First-principles data

crystal	functional	cell volume per atom [Å^3/atom]	experimental value
α-Sc	LDA	22.5	volume 25.00 Å³/atom (diffraction)